* orthorhombic Ga$_2$NiY (Cmcm): r2SCAN EPC constant λ 0.29, Σλ_ν/λ for the three lowest phonon branches (ν = 1–3) 28 %, SC transition temperature (Tc) 0.00 K, T$_c$^aniso 0.00 K, phonon-enhanced Sommerfeld coefficient 4.1 mJ/(K² mol of formula units), Fermi-level density of states g(E$_F$) summed over spin 0.34 per eV per atom
* monoclinic Ti$_2$Zr$_2$C$_3$ (C2/m): r2SCAN EPC constant λ 0.28, Σλ_ν/λ for the three lowest phonon branches (ν = 1–3) 18 %, SC transition temperature (Tc) 0.00 K, T$_c$^aniso 0.00 K, phonon-enhanced Sommerfeld coefficient 7.9 mJ/(K² mol of formula units), Fermi-level density of states g(E$_F$) summed over spin 0.37 per eV per atom
* Ta3B4 (Immm): PBEsol with spin–orbit coupling EPC constant λ 0.36, Σλ_ν/λ for the three lowest phonon branches (ν = 1–3) 24 %, SC transition temperature (Tc) 0.19 K, T$_c$^aniso 0.23 K, McMillan superconducting critical temperature 0.23 K, Tc (Allen-Dynes) 0.23 K
* orthorhombic GaZr$_3$C (Cmcm): r2SCAN EPC constant λ 0.44, Σλ_ν/λ for the three lowest phonon branches (ν = 1–3) 25 %, SC transition temperature (Tc) 0.68 K, T$_c$^aniso 0.76 K, McMillan superconducting critical temperature 0.77 K, Tc (Allen-Dynes) 0.79 K
* orthorhombic Rh$_2$GeAs (Pmc2$_1$): r2SCAN EPC constant λ 0.24, Σλ_ν/λ for the three lowest phonon branches (ν = 1–3) 40 %, SC transition temperature (Tc) 0.00 K, T$_c$^aniso 0.00 K, phonon-enhanced Sommerfeld coefficient 1.9 mJ/(K² mol of formula units), Fermi-level density of states g(E$_F$) summed over spin 0.16 per eV per atom
* PdAsSe (P213): r2SCAN EPC constant λ 0.49, Σλ_ν/λ for the three lowest phonon branches (ν = 1–3) 14 %, SC transition temperature (Tc) 1.1 K, T$_c$^aniso 1.2 K, McMillan superconducting critical temperature 1.3 K, Tc (Allen-Dynes) 1.3 K
* La4Sb3 (I-43d): PBEsol with spin–orbit coupling EPC constant λ 0.55, Σλ_ν/λ for the three lowest phonon branches (ν = 1–3) 10 %, SC transition temperature (Tc) 1.2 K, T$_c$^aniso 1.3 K, McMillan superconducting critical temperature 1.4 K, Tc (Allen-Dynes) 1.4 K; vs experiment: superconducting temperature = 0.25 K (anti-Th3P4 type)
* tetragonal Pd$_4$S (P$\bar{4}$2$_1$c): r2SCAN EPC constant λ 0.36, Σλ_ν/λ for the three lowest phonon branches (ν = 1–3) 19 %, SC transition temperature (Tc) 0.10 K, T$_c$^aniso 0.12 K, McMillan superconducting critical temperature 0.12 K, Tc (Allen-Dynes) 0.12 K
* tetragonal Nb$_5$S$_4$ (I4/m): r2SCAN EPC constant λ 0.77, Σλ_ν/λ for the three lowest phonon branches (ν = 1–3) 34 %, SC transition temperature (Tc) 6.7 K, T$_c$^aniso 7.5 K, McMillan superconducting critical temperature 7.2 K, Tc (Allen-Dynes) 7.5 K
* hexagonal GaAuZr (P$\bar{6}$m2): r2SCAN EPC constant λ 0.32, Σλ_ν/λ for the three lowest phonon branches (ν = 1–3) 20 %, SC transition temperature (Tc) 0.00 K, T$_c$^aniso 0.00 K, phonon-enhanced Sommerfeld coefficient 3.7 mJ/(K² mol of formula units), Fermi-level density of states g(E$_F$) summed over spin 0.39 per eV per atom
* rhombohedral LuHCl (R$\bar{3}$m): r2SCAN EPC constant λ 0.20, Σλ_ν/λ for the three lowest phonon branches (ν = 1–3) 23 %, SC transition temperature (Tc) 0.00 K, T$_c$^aniso 0.00 K, phonon-enhanced Sommerfeld coefficient 1.6 mJ/(K² mol of formula units), Fermi-level density of states g(E$_F$) summed over spin 0.19 per eV per atom
* orthorhombic CuS (Cmcm): r2SCAN EPC constant λ 0.35, Σλ_ν/λ for the three lowest phonon branches (ν = 1–3) 43 %, SC transition temperature (Tc) 0.00 K, T$_c$^aniso 0.00 K, phonon-enhanced Sommerfeld coefficient 1.8 mJ/(K² mol of formula units), Fermi-level density of states g(E$_F$) summed over spin 0.28 per eV per atom; vs experiment: superconducting temperature = 1.6 K